Calculated properties

Task: estimate the r2SCAN result for SbGaNAs in Pmm2, #25.
Answer: heat of formation 0.2 eV atom⁻¹

Task: estimate the PBEsol result for the Ta-Co compound TaCo3 in P63/mmc, #194.
Answer: heat of formation -0.3 eV atom⁻¹

Q: What does rSCAN give for Li2MgC2O6 in R-3?
A: The heat of formation is -2.1 eV atom⁻¹.

Experimentally, TiAl (P4/mmm) has a formation enthalpy of -72.7 kJ/mol.
Q: What does HSE06 give for gamma-TiAl in P4/mmm?
A: The heat of formation is -0.5 eV atom⁻¹.

Task: estimate the N12 result for zircon-type lutetium arsenate.
Answer: heat of formation -2.4 eV atom⁻¹

Task: estimate the PBEsol result for MgAlInHfO6 in R3, #146.
Answer: heat of formation -2.8 eV atom⁻¹

Q: What does r2SCAN give for the Ni-In-Sn compound Ni3In2Sn3 in R-3m, #166?
A: The heat of formation is 0.3 eV atom⁻¹.

Q: What does PBEsol give for the strontium cadmium fluoride SrCd2F6 in C2/m, #12?
A: The heat of formation is -2.7 eV atom⁻¹.

Task: estimate the PBEsol result for CoIrSi in P63/mmc.
Answer: heat of formation -0.5 eV atom⁻¹

Task: estimate the PET-MAD-S 1.6+D3(BJ) (machine-learned potential) result for ordered BiPSe2Te0.25S0.75 in Pm, #6.
Answer: heat of formation -0.2 eV atom⁻¹

Q: What does PET-MAD-S 1.6+D3(BJ) (machine-learned potential) give for copper(I) tetracyanoborate in P-43m, #215?
A: The heat of formation is 0.2 eV atom⁻¹.

Task: estimate the TM result for the beryllium cadmium mercury selenide BeCdHgSe3 in Cm, #8 (remark: doubtful: it includes the strain energy of another functional's geometry).
Answer: heat of formation -0.4 eV atom⁻¹